Computed values

1. SnC₃O₈ (space group C2): SevenNet-0 (machine-learned potential) volume 10 Å³ per atom
2. Li₈GeO₆ (space group R3̄), +1.6% biaxial strain in the (0001) plane: DFT-PBEsol volume 8 Å³ per atom [expt.: unstrained Li8GeO6 (P63cm): volume 9.37 Å³/atom (diffraction)]
3. SnHfSe₄ (space group Cmmm): DFT-PBEsol volume 27 Å³ per atom
4. ordered Ge₀.₆₂₅Si₀.₃₇₅ (space group Cm), +1.5% uniaxial strain along [100]: PET-MAD-S 1.6 (machine-learned potential) volume 22 Å³ per atom
5. CaFe2O4 (space group Cmcm), -1% uniaxial strain along [001]: DFT-PBEsol volume 10 Å³ per atom
6. In2Ga3AlAs6 (space group Cm), +1.5% biaxial strain in the (001) plane: DFT-r2SCAN volume 25 Å³ per atom
7. ordered Hf₀.₅Ti₀.₅NF (space group P4̄m2): SevenNet-l3i5 (machine-learned potential) volume 11 Å³ per atom
8. Ag2I3 (space group R-3c): DFT-PBE volume 34 Å³ per atom
9. ordered Mg₀.₇₅Zn₀.₂₅S (space group Pm3̄m): DFT-r2SCAN volume 17 Å³ per atom
10. AlGaNP (space group Pm): DFT-PBE volume 16 Å³ per atom
11. HfTi3N4 (space group R-3m): GFN1-xTB (tight binding) volume 9 Å³ per atom
12. MnTiMg₂O₆ (space group P4/mmm): DFT-PBEsol (remark: not the ground state) volume 10 Å³ per atom